Within PBE, Ge on the P site (site 2 of 3) in Ga4AlP5 [I-4m2, no. 119] (10% Ge) is found to have a calculated maximum gap around the Fermi energy of 1.178 eV and a calculated highest occupied to lowest unoccupied eigenvalue gap of 0.000 eV.
Ge on the As site (site 2 of 3) in Ga4NAs3 [Cm, no. 8] (8.33% Ge) was studied in r²SCAN, where its a-axis lattice constant equals 12.64 Å, its length of lattice vector b equals 3.767 Å, its cell length c equals 6.659 Å, its average distance from the dopant site to its 4 nearest neighbors equals 2.447 Å and its atomic volume change ΔΩ/Ω_0 equals -0.038 %.
Within PBEsol, PdTe2(0 0 1) [Pa-3, no. 205] (16.9 Å film) (remark: doubtful: the k-mesh, or the interpolation on it, may be too coarse) is found to have a workfunction of 4.75 eV.
α-LiIO3 was studied in PBE, where its a-axis lattice constant equals 5.521 Å, its cell length c equals 5.279 Å, its mass per unit volume equals 4.333 g/cm³, its mean distance to the closest neighbouring atom equals 1.886 Å and its mean nearest-neighbour (NN) distance of lithium for a coordination number of 6 equals 2.142 Å. Experiment gives LiIO3 (P63) a = 5.478, c = 5.17 Å (diffraction) and a density of 4.5 g/cm³ (point group 6).
Within r²SCAN, TiMoSi2(1 0 0) [Pmn21, no. 31] (7.9 Å film) is found to have a workfunction of 4.33 eV.
Within PBE, ScVGe2Si2 [Amm2] is found to have a near-Fermi-level density of states (DOS, window half-width ≈ 0.2 eV) of 0.311 states/eV per atom.
B2NAs [Pm] was studied in LDA, where its near-Fermi-level density of states (DOS, window half-width ≈ 0.4 eV) equals 0.131 states/eV per atom.
rhombohedral CrCl3 was studied in r²SCAN, where its magnetization M equals 0.75 μ_B/atom. When CrCl3 (R-3) is measured, the saturation moment per atom is 0.75 μB (rhombohedral low-temperature phase, in a saturating field, 2 K, magnetization).
L11 NiCu(11-20) [R-3m, no. 166] (7.4 Å film) was studied in PBEsol, where its workfunction equals 4.54 eV.
The (10-10) surface of hcp Mg [P63/mmc] (11.0 Å film) was studied in PBEsol, where its near-Fermi-level density of states (DOS, window half-width ≈ 0.2 eV) equals 0.409 states/eV per atom.
Ba on the La site in anti-ThCr2Si2-type La2BiO2 (1 in 10) was studied in r²SCAN (remark: doubtful: it includes the strain energy of another functional's geometry), where its energy of substitution equals 1.68 eV.
MgV2O6 [C2/m] was studied in LDA (remark: doubtful: it includes the strain energy of another functional's geometry), where its heat of formation equals -2.74 eV per atom. In experiments on it, the formation enthalpy is -2202 kJ/mol (298 K).
Ga substituting for Zn (site 1 of 3) in Hg2Zn3S2Te3 [Cm] (1 in 9) was studied in PBEsol, where its energy of substitution equals 0.81 eV.
An atomically thin sheet of Zn4PbGe3O8 was studied in AM05 (remark: doubtful), where its valence band maximum below the vacuum level equals 4.30 eV.
Within HSE06, Sc4InN5 [Immm, no. 71] is found to have a calculated electronic band gap of 1.67 eV.
Within r²SCAN, rock-salt LiCl(1 1 0) (10.7 Å film) (remark: doubtful) is found to have a mean distance to the closest neighbouring atom of 2.420 Å, a separation of the film's two opposite outermost atomic planes of 9.086 Å and a separation of the closest pair of atoms of 2.357 Å.
Hf2TiNiSi4 [Pm, no. 6] was studied in PET-OMat-S (machine-learned potential), where its transverse acoustic velocity v_T in polycrystalline form equals 2.408 km/s and its Debye temperature from elastic constants equals 320.7 K.
A neutral Pt vacancy in Janus PtSSe [P3m1] (27-atom cell, from the pure elements) was studied in PBE (remark: doubtful: it includes the strain energy of another functional's geometry), where its energy of formation equals 2.15 eV.
A neutral C antisite on the Si site (site 2 of 4) in SnSi4C5 [P3m1, no. 156] (40-atom cell) was studied in GFN1-xTB (tight binding), where its calculated maximum gap around the Fermi energy equals 1.577 eV and its calculated highest occupied to lowest unoccupied eigenvalue gap equals 1.577 eV.
Within SCAN, a neutral O interstitial in K2PtC2 [P-3m1] (30-atom cell, from the pure elements) (remark: doubtful: it includes the strain energy of another functional's geometry) is found to have an energy of formation of -0.56 eV.
B1 NbC(0 0 1) (4.4 Å film) was studied in PBEsol, where its mean distance to the closest neighbouring atom equals 2.122 Å, its separation of the film's two opposite outermost atomic planes equals 2.232 Å and its separation of the closest pair of atoms equals 2.122 Å.
rutile MgF2 [P42/mnm, no. 136] was studied in PBE, where its cell volume per atom equals 11.3 Å3/atom. In the lab, MgF2 (P42/mnm) shows a volume of 10.73 Å³/atom (diffraction).
Within MACE-MPA-0 (machine-learned potential), NbO(1 1 0) [Pm-3m, no. 221] (6.9 Å film) is found to have a surface energy γ of 2.11 J/m².
Within LDA, CaPd2As2 [I4/mmm, no. 139] is found to have a near-Fermi-level density of states (DOS, window half-width ≈ 0.2 eV) of 0.387 states/eV per atom.
Within PBE, B3 ZnO is found to have an a-axis lattice constant of 4.628 Å. Experiment gives it a = 4.463 Å (zinc blende).
Within PET-OMat-S (machine-learned potential), Al5Ga3B2As10 [R3m, no. 160] is found to have a stiffness matrix element C44 of 38.47 GPa and a frequency of the highest optical mode at Γ in the computed cell of 617.8 cm⁻¹.
orthorhombic perovskite SrZrO3(1 0 0) [Pnma, no. 62] (8.7 Å film) was studied in optB88-vdW, where its valence band maximum below the vacuum level equals 5.87 eV.
Cs2ZnS2O6 [R-3m, no. 166] was studied in PW91, where its cell volume per atom equals 18.4 Å3/atom.
L10 PdAu(1 1 0) [P4/mmm, no. 123] (8.0 Å film) was studied in PBE (remark: doubtful: it includes the strain energy of another functional's geometry), where its surface energy γ equals 1.25 J/m².
Within optB88-vdW, a neutral vacant Bi site in rhombohedral BiFeO3 [R3c, no. 161] (40-atom cell) is found to have a cell spin magnetic moment of 1 μ_B and a largest single-site spin moment (m_max) of 3.569 μ_B.
Hg substituting for In (site 1 of 2) in In2GaAl2Sb5 [Cm] (25% Hg) was studied in r²SCAN, where its calculated maximum gap around the Fermi energy equals 0.518 eV and its calculated highest occupied to lowest unoccupied eigenvalue gap equals 0.000 eV.
Within SevenNet-0 (machine-learned potential), InBAl2P4 [Pmm2, no. 25] is found to have a cell volume per atom of 19.3 Å3/atom.